[vdW-DF2] Rb6Se5Te in P31m: cell volume per atom = 43.3 Å3/atom
[r²SCAN] CaCuGaPd in R3m: cell volume per atom = 19.8 Å3/atom
[PET-OMat-S (machine-learned potential)] MgYAu2 in P4/mmm: cell volume per atom = 20.9 Å3/atom
[r²SCAN] Bi3SbSeTe5 in Imm2: cell volume per atom = 32.8 Å3/atom
[MACE-MPA-0 (machine-learned potential)] AlGa2Nb4O16Sc in P1: cell volume per atom = 11.2 Å3/atom
[CHGNet 0.3.0 (machine-learned potential)] Cd3S2Se in P63mc: cell volume per atom = 27.4 Å3/atom
[HSE] CoNaNi2O6 in C2/m: cell volume per atom = 11.3 Å3/atom
[MACE-MPA-0 (machine-learned potential)] CoSn2 in I4/mcm: cell volume per atom = 18.6 Å3/atom; vs experiment: volume 18.42 Å³/atom (diffraction)
[GGA-PBEsol] Al6AsB2N2P5 in P1 (remark: doubtful: it relaxed to a cell whose proportions differ from the given one's by over 8%): cell volume per atom = 15.7 Å3/atom
[SevenNet-l3i5 (machine-learned potential)] MgZnFe2Pd12 in I4/mmm: cell volume per atom = 15.0 Å3/atom
[GGA-PBEsol] NiNbP2 in P63/mmc: cell volume per atom = 13.7 Å3/atom; vs experiment: NiNbP2 (Pnma): volume 13.78 Å³/atom (diffraction)
[LDA] GeS4Se4Sn3 in P222: cell volume per atom = 26.9 Å3/atom